revTPSS predicts that the (001) surface of SnS2 (space group Fd-3m) (7.8 Å film) has an electron affinity χ of 4.79 eV. Experiment gives SnS2 (2H polytype, hexagonal layered, P-3m1) an electron affinity of 4.16 eV (single crystal, (001) face, 300 K, IPES and XPS secondary electron cut-off).

rev-vdW-DF2 predicts that Ti3Co3Ge2Si (space group No. 143) has an electronic density of states near the Fermi level (within about 0.4 eV) of 0.758 states/eV per atom.

GGA-PBE predicts that CoWP(100) (space group No. 62) (5.8 Å thin film) has a calculated VBM–CBM gap of 0.00 eV.

PBE+D3 predicts that In2NAs(11-20) (space group No. 156) (7.7 Å thin film) has an ionization potential (IP) of 4.90 eV.

PBE+D3(BJ) gives As substituting for Se in Ga2TeSe (space group P-6m2) (25% As) a lattice parameter along the a axis of 3.949 angstrom, a c lattice constant of 15.89 angstrom, an average distance from the dopant site to its 3 nearest neighbors of 2.469 angstrom and a ΔV/V (per-atom volumes) of -1.444 %.

DFT-LDA predicts that a Bi-on-Hf substitution in HfZr2Se6 (space group No. 2) (site fraction 1/4) has a calculated energy gap between occupied and unoccupied states of 0.000 eV.

DFT-LDA predicts that TiGeSi(001) (space group No. 15) (10.9 Å thin film) has an electronic density of states near the Fermi level (within about 0.2 eV) of 0.700 states/eV per atom.

DFT-LDA gives In substituting for Nb in a sheet of Nb2CS2 (1 in 14) a lattice parameter along the a axis of 3.243 angstrom, a thickness t measured between outermost atomic centres of 5.688 angstrom, an average distance from the dopant site to its 6 nearest neighbors of 2.470 angstrom and a ΔA_atom/A_atom of 1.348 %.